Simulation summary

pyrochlore AgSbO₃ / HSEsol / atomic volume 13.3 Å³ per atom [measured: volume 13.44 Å³/atom (298 K, diffraction)]
Co2Si in Pnma / optB86b-vdW / atomic volume 10.5 Å³ per atom [measured: volume 10.89 Å³/atom (diffraction)]
AgBiP₂Se₆ in R3̄ / BLYP (remark: it relaxed far from the starting structure) / atomic volume 53.7 Å³ per atom [measured: volume 25.30 Å³/atom (293 K, diffraction)]
NiPS3 in C2/m / revTPSS (remark: it relaxed far from the starting structure) / atomic volume 23.0 Å³ per atom
PtTe in R3̄m / BEEF-vdW / atomic volume 24.6 Å³ per atom [measured: volume 22.65 Å³/atom (diffraction)]
CeB₄ in P4/mbm / PBE+D3 / atomic volume 10.2 Å³ per atom [measured: volume 10.64 Å³/atom (diffraction)]
Cr₅B₃ in I4/mcm / r2SCAN0 / atomic volume 9.5 Å³ per atom [measured: volume 9.18 Å³/atom (diffraction)]
LaB6 in Pm-3m / AM05 / atomic volume 10.1 Å³ per atom [measured: volume 10.26 Å³/atom (diffraction)]
BaY₂ZnO₅ in Pnma / hybrid DFT (HSE06) / atomic volume 13.8 Å³ per atom [measured: volume 13.81 Å³/atom (diffraction)]
P-phase NaNbO₃ / RPBE / atomic volume 12.8 Å³ per atom [measured: volume 11.92 Å³/atom (diffraction)]
Ba2V4Te3O18 in C2/c / revPBE+D3 / atomic volume 15.1 Å³ per atom [measured: volume 15.09 Å³/atom (293 K, diffraction)]
BaV₂O₆·H₂O in P2₁2₁2₁ / r2SCANh / atomic volume 13.5 Å³ per atom
NaSmP₂S₆ in P2₁/c / HSEsol / atomic volume 21.6 Å³ per atom [measured: volume 21.80 Å³/atom (diffraction)]
Cr in Im-3m / rVV10 / atomic volume 11.8 Å³ per atom [measured: volume 11.99 Å³/atom (diffraction)]
A15 Cr₃Si / DFT-LDA / atomic volume 10.8 Å³ per atom [measured: volume 11.81 Å³/atom (diffraction)]
TeCl₄ in C2/c / BLYP (remark: it relaxed far from the starting structure) / atomic volume 129.7 Å³ per atom [measured: volume 30.23 Å³/atom (diffraction)]